| crystal | space group | functional | formation enthalpy [eV per atom] | measured |
|---|---|---|---|---|
| rock-salt TiC | Fm-3m | vdW-DF-cx | -0.97 | formation enthalpy -185 kJ/mol (NaCl type, 298 K) |
| B2 AgMg | Pm-3m | vdW-DF2 | -0.27 | formation enthalpy -36.9 kJ/mol (at 273 K, by solution calorimetry) |
| orthorhombic GeS | - | r2SCAN+D4 | -0.28 | formation enthalpy -69 kJ/mol (orthorhombic) |
| CdI6Tl4 | P4/mnc | HSEsol | -0.69 | - |
| rhombohedral I3Sb | R-3 | HSE06+D3 | -0.33 | formation enthalpy -100.4 kJ/mol (hexagonal, 298 K) |
| Au2Nb | P6/mmm | BEEF-vdW | -0.06 | - |
| Ba2InSbSe5 | Cmc2_1 | PBE | -1.19 | - |
| hexagonal CuS | - | rVV10 | -0.23 | formation enthalpy -53.1 kJ/mol (covellite, 298.15 K) |
| double perovskite Ba2CoO6W | - | PBE+D3 | -2.37 | - |
| K3Nb2AsSe11 | Cc | r2SCAN+D4 | -0.85 | - |
| marcasite-type As2Ru | - | BLYP | -0.24 | - |
| CaC2-type C2La | - | PBE0 | -0.22 | formation enthalpy -17 kcal/mol (298 K) |
| rhombohedral InSe | - | LDA | -0.48 | formation enthalpy -118 kJ/mol (rhombohedral, 298 K) |
| Pt5Se4 | P2_1/c | revPBE | -0.26 | formation enthalpy -0.27831 eV/atom |
| BiS2Tl | R-3m | HSE06, corrected for spin-orbit coupling | -0.29 | - |
| strontianite (CO3Sr) | Pnma | HSE06 | -2.37 | formation enthalpy -1220.1 kJ/mol (298 K) |
| NaP2S6Sm | P2_1/c | revTPSS | -0.99 | - |
| LiF | Fm-3m | HSE06+D3 | -3.16 | formation enthalpy -612.1 kJ/mol (cubic, 298 K) |
| ilmenite BiNaO3 | R-3 | r2SCAN+rVV10 | -1.32 | - |
| CHf2In MAX phase | P6_3/mmc | SCAN | -0.78 | - |
| ordered Ba0.5Sr0.5TiO3 | Fm-3m | HSEsol | -3.36 | - |
| β-pyrochlore CsO6Os2 | - | revPBE | -1.09 | - |
| Cl5Ta | C2/m | BEEF-vdW | -1.50 | formation enthalpy -857 kJ/mol (298 K) |
| Na2O2 | P-62m | r2SCAN+rVV10 | -1.24 | formation enthalpy -510.9 kJ/mol (298 K) |
| CeTe3 | Cmcm | LDA | -0.95 | - |
| AgTe2Tl | I-4m2 | revPBE+D3 | 0.01 | formation enthalpy -62.1 kJ/mol (298 K, EMF) |
| delta-Er2S3 | P21/m | revPBE | -2.01 | - |
| AlC3Ta4 | P6_3/mmc | HSE06+D3 | -0.73 | - |
| cubic CoF3K | - | revPBE | -2.11 | - |
| tetragonal MoO4Sr | - | revPBE | -2.45 | formation enthalpy -1561.1 kJ/mol (298 K) |
| SrIn2O4 | Pnma | r2SCAN+D3 | -2.30 | - |
| Si2U | I4_1/amd | MS2 | -0.07 | formation enthalpy -131 kJ/mol (direct-reaction calorimetry) |